When Hg7Se6Te [R3m] is calculated with BEEF-vdW, the mean atomic volume is 33 Å³ per atom.
We ran r²SCAN+D3(BJ) on W2As2Se [R-3m] and found that its mean atomic volume is 18 Å³ per atom.
When Rb [I41/amd] is calculated with DFT (LDA), the mean atomic volume is 82 Å³ per atom. Measurements on Rb (Im-3m) find a volume of 88.56 Å³/atom (90 K, diffraction).
We ran DFT-PBEsol on PtLiRbF6 [P312] and found that its mean atomic volume is 17 Å³ per atom.
We ran SevenNet-l3i5 (machine-learned potential) on ZrTiPt2Si2 [P-4m2] and found that its mean atomic volume is 18 Å³ per atom.
When In4PSb3 [I222] is calculated with DFT-PBEsol, the mean atomic volume is 25 Å³ per atom.
We ran DFT-PBEsol on CuPdV2S4 [P312] and found that its mean atomic volume is 15 Å³ per atom.
We ran BLYP on TaNbO5 [Pm] and found that its mean atomic volume is 14 Å³ per atom.